First-principles data

zinc-blende aluminum antimonide (110) surface, 17.4 Å thick by HSE06@PBE → calculated Eg 1.17 eV; vs observed: bulk AlSb (F-43m): band gap = 1.6 eV (300 K)
NbSSe in P-3m1, nanosheet, 1L nanosheet by PBE+D3(BJ) → cleaving energy 0.54 J/m²
FeNiAs4 (11-20) surface in R-3m, 6.1 Å thick by LDA (remark: doubtful) → electron work function 4.95 eV
FeTeS (010) surface in Pmn21, 9.6 Å thick by PBEsol (remark: doubtful) → E_surf 1.43 J/m²
Cs3La3Si2I4 in Cc, Hf_La (site 1 of 3), 1 of 6 replaced by PBE → cell parameter a 10.34 Å, unit-cell edge length b 14.27 Å, length of lattice vector c 15.26 Å, ⟨d⟩ from the doped site to its 2 NNs 2.599 Å, relative change in volume per atom -3.515 %
GaAuS3 in Cc by PBEsol (remark: doubtful) → mass per unit volume 5.796 g/cm³, mean NN distance 2.330 Å
B1 indium phosphide (001) surface, 13.6 Å thick by PBEsol → DOS within ~0.2 eV of EF 0.526 states/eV per atom
B1 aluminum arsenide, Zn_Al, dopant: Zn, 6.25% by PBEsol (remark: doubtful: the k-mesh, or the interpolation on it, may be too coarse) → DOS within ~0.4 eV of EF 0.388 states/eV per atom
FeCoNi (001) surface in P2/m, 18.2 Å thick by vdW-DF → magnetic moment per atom 1.68 μB/atom
ordered Ta0.5Nb0.5MoAl6 in Pmmm, V_Al (q = 0) (site 1 of 6), 32-atom cell, μi = μi(pure element) by r2SCAN → ΔEf 0.22 eV
ordered Ta0.5Nb0.5WSe0.5S3.5 in Pm by r2SCAN+D3(BJ) → average bond length from Se to its 3 closest atoms 2.539 Å, average bond length from S to its 3 closest atoms 2.439 Å
ordered Ge0.375Sn0.5Si0.125 in Cm by PBE → mass per unit volume 4.792 g/cm³, mean NN distance 2.609 Å, cell parameter a 10.96 Å, unit-cell edge length b 4.361 Å, length of lattice vector c 10.45 Å, ∠(a, c) of the conventional cell 90.09 degrees
CoF3 in R-3c, (10-10) surface, 5.9 Å film by PBE (remark: not the ground state) → IP 7.93 eV
Ba2AgO6I in Fm-3m by PBEsol → calculated largest gap near EF 0.388 eV, calculated energy separation between the highest filled and lowest empty states 0.000 eV
InGaAlBSb4 (010) surface in Cm, 8.5 Å thick by PBE → E_surf 0.26 J/m²
In3P2As (100) surface in I-4m2, 6.4 Å thick by HSE03 → calculated direct band gap 1.486 eV
HfZr2Ti3N6 in C2/m by PBEsol → calculated Eg 0.00 eV
Ca3BN3 in P4/mmm by PBE → volume 14.8 Å³/atom; vs observed: volume = 14.78 Å³/atom (diffraction)
ordered GaTe0.5Se0.5 in R3m, nanosheet, 1L nanosheet by revPBE+D3(BJ) → calculated direct band gap 1.315 eV; vs observed: GaTe0.5Se0.5 (alloy, monoclinic, C2/m): band gap = 1.8 eV (nanostructure, photoluminescence)
trigonal tellurium (0001) surface in P3121, 9.9 Å thick by PBEsol+SOC → calculated Eg 0.00 eV; vs observed: bulk Te (hexagonal, P3121): band gap = 0.33 eV
MgAl3B8 in Pmmm, Mg_Al (q = 0) (site 2 of 2), cell size N_atoms = 48 by PBEsol → DOS within ~0.4 eV of EF 0.091 states/eV per atom
ordered MoS0.75Se0.75Te0.5 in Pm, Te_Se (q = 0) (site 3 of 3), 24-atom cell, μi = μi(pure element) by MACE-MPA-0+D3(BJ) (machine-learned potential) → ΔEf 0.72 eV
cadmium indate in Imma, O_i (q = 0), 28-atom cell, μi = μi(pure element) by PBEsol → ΔEf 1.58 eV
ordered HfSe1.5S0.5, nanosheet by LDA → electron affinity 5.31 eV
rock-salt SrS in Fm-3m, neutral Li interstitial, 32-atom cell by PBE (remark: doubtful: the moment doesn't fit the electron count, so bands are partly filled on this k-mesh) → total spin moment per cell 0.552 μB, maximum site-projected spin moment 0.007 μB
trirutile-type lithium hexafluorotitanate, V_F (q = 0) (site 2 of 2), 36-atom cell, μi = μi(pure element) by r2SCAN (remark: doubtful: it includes the strain energy of another functional's geometry) → ΔEf 5.32 eV
Zr5SiSb3 in P63/mcm by r2SCAN → DOS within ~0.4 eV of EF 0.410 states/eV per atom
ordered In0.5Ga0.5As in Cm by PET-MAD-S 1.6 (machine-learned potential) → volume 25.7 Å³/atom
ordered GaTe0.25Se0.25S0.5 in Cm, nanosheet, 2L by LDA → calculated direct band gap 0.919 eV
GaAlNP in R3m by PET-MAD-S 1.6 (machine-learned potential) → bulk modulus B0 98 GPa
yttrium tantalate in P21, H_O (site 2 of 4), 1 of 16 replaced by r2SCAN+D3(BJ)-ATM (remark: doubtful: it includes the strain energy of another functional's geometry) → substitution energy 5.50 eV
B20 CoSi in P213, Ge substituting for Si, 1 in 16 by PET-OMat-S+D3(BJ) (machine-learned potential) → substitution energy 1.07 eV